According to r2SCAN meta-GGA, Pt4SiGe3 (No. 146) has an electronic DOS g(EF) of 0.210 states/eV per atom.

At the GGA-PBE level, TiMo (No. 166) shows an electronic DOS g(EF) of 1.305 states/eV per atom, a mean Fermi velocity ⟨vF⟩ of 4.083 10⁵ m/s and a total-energy difference E − E_Cmmm of 256.5 meV atom⁻¹.

According to DFT-LDA, ReMoS2Se2 (P3m1) has an electronic DOS g(EF) of 0.516 states/eV per atom.

At the GGA-PBE level, InCuS (No. 67) shows an electronic DOS g(EF) of 0.153 states/eV per atom.

When Ir (Fm-3m) is measured, the shear modulus is 210 GPa (fcc, 298 K, annealed), the Young's modulus is 517 GPa (fcc, 293 K, static), the C11 is 609 GPa and the C12 is 242 GPa (single crystal, 300 K). According to optB88-vdW, fcc Ir (Fm-3m) has an electronic DOS g(EF) of 1.003 states/eV per atom, a mean Fermi velocity ⟨vF⟩ of 7.515 10⁵ m/s, an isotropic shear modulus μ (Hill approximation) of 210.4 GPa, an aggregate Young's modulus Y (VRH) of 524.2 GPa, an elastic stiffness coefficient c11 of 568.4 GPa and an elastic stiffness coefficient c12 of 230.9 GPa.

At the GGA-PBE level, Mn2GaAlGe2 (No. 99) shows an electronic DOS g(EF) of 0.658 states/eV per atom, an electron spin polarization in an energy window around EF of -49.37 % and a maximum local spin moment of 1.892 μB.

According to r2SCAN meta-GGA, HfTa2 (No. 227) (with the lattice vectors of HfV2) has an electronic DOS g(EF) of 1.545 states/eV per atom.

At the rev-vdW-DF2 level, Sn2Si2Ge3C (No. 42) shows an electronic DOS g(EF) of 0.019 states/eV per atom.

At the GGA-PBEsol level, FeMoPBi (No. 156) shows an electronic DOS g(EF) of 1.009 states/eV per atom, a mean Fermi velocity ⟨vF⟩ of 2.231 10⁵ m/s, an electron spin polarization in an energy window around EF of -50.96 % and a maximum local spin moment of 1.296 μB.

At the DFT-LDA level, LaVSe4 (No. 187) (remark: doubtful) shows an electronic DOS g(EF) of 0.781 states/eV per atom.

At the PBE+D3(BJ) level, SnReS2Se2 (No. 156) (under uniaxial strain of -3% in the [11-20] direction) shows an electronic DOS g(EF) of 0.465 states/eV per atom, an energy relative to the unstrained structure of 3.894 meV atom⁻¹ and a uniaxial stress (+ tensile, − compressive) of -2.084 GPa.

Experimentally, unstrained GeTe (R3m) has a shear modulus of 20 GPa (resonant ultrasound spectroscopy at room temperature) and a Young's modulus of 50.9 GPa (resonant ultrasound spectroscopy at room temperature). According to GGA-PBE, germanium(II) telluride (GeTe) (No. 225) (with the lattice vectors of MnTe) has an electronic DOS g(EF) of 0.011 states/eV per atom, an isotropic shear modulus μ (Hill approximation) of 49.11 GPa, an aggregate Young's modulus Y (VRH) of 120.2 GPa, an elastic stiffness coefficient c11 of 211.9 GPa, an elastic stiffness coefficient c12 of 2.84 GPa and an elastic stiffness coefficient c44 of 28.00 GPa.

At the GGA-PBE level, RuAg2 (No. 225) (with the lattice vectors of RuCu2) shows an electronic DOS g(EF) of 0.403 states/eV per atom, an electron spin polarization in an energy window around EF of -43.64 % and a maximum local spin moment of 1.468 μB.

According to GGA-PBEsol, Ta2TiC2 (No. 166) (with the lattice vectors of Ta2VC2) has an electronic DOS g(EF) of 0.219 states/eV per atom.

According to RPBE, PbRuO3 (Pm-3m) (at 7.5 GPa) has an electronic DOS g(EF) of 0.516 states/eV per atom, an electron spin polarization in an energy window around EF of -9.13 % and a maximum local spin moment of 1.044 μB.

At the GGA-PBE level, TaZnB4 (No. 47) (with the lattice vectors of TaAlB4) shows an electronic DOS g(EF) of 0.175 states/eV per atom, an isotropic shear modulus μ (Hill approximation) of 139.1 GPa and an aggregate Young's modulus Y (VRH) of 356.0 GPa.